## monoclinic TlV4O10 (space group C2/m, No. 12)
r2SCAN results
ΔEf: -2.40 eV atom⁻¹

## Ca3BN3 (space group P4/mmm)
r²SCAN+rVV10 results
ΔEf: -1.32 eV atom⁻¹

## Sc5Hf (space group P-62m), no spin
r2SCAN results
ΔEf: 0.05 eV atom⁻¹

## tetragonal Ta4MoC4 (space group I4/m, No. 87)
r2SCAN results
ΔEf: -0.62 eV atom⁻¹

## triclinic LiIn(IO3)4 (space group P-1, No. 2)
r²SCAN+rVV10 results
ΔEf: -0.80 eV atom⁻¹

## monoclinic SmMoO4F (space group P21/c, No. 14)
HSE06 results
ΔEf: -2.89 eV atom⁻¹

## rhombohedral TmOCl (space group R-3m, No. 166)
vdW-DF3-opt2 results
ΔEf: -3.38 eV atom⁻¹
measured: formation enthalpy -3.436 eV/atom (powder, 298 K, oxide melt drop solution calorimetry)

## rhombohedral Bi15AlZr16O56 (space group R-3m, No. 166)
r2SCAN results
ΔEf: -2.60 eV atom⁻¹

## tetragonal ordered Sn0.5Ge0.5C (space group I-42d, No. 122), treated as non-magnetic
r²SCAN+rVV10 results
ΔEf: 0.56 eV atom⁻¹

## Ti7Ta8SnC16 (space group P-1)
r2SCAN results
ΔEf: -0.69 eV atom⁻¹

## rhombohedral Ti3WC4 (space group R-3m, No. 166)
r²SCAN+rVV10 results
ΔEf: -0.78 eV atom⁻¹

## Sr2Bi2Te5 (space group P-3m1)
rev-vdW-DF2 results
ΔEf: -0.89 eV atom⁻¹

## monoclinic CuGa3As2Te2 (space group C2, No. 5)
r²SCAN+rVV10 results
ΔEf: -0.34 eV atom⁻¹

## Ga3AlO6 (space group P-1)
r2SCAN results
ΔEf: -2.39 eV atom⁻¹

## triclinic La17Sc6RuO36 (space group P1, No. 1)
r2SCAN results
ΔEf: -3.56 eV atom⁻¹

## triclinic MnAl31O48 (space group P1, No. 1)
r2SCAN results
ΔEf: -3.26 eV atom⁻¹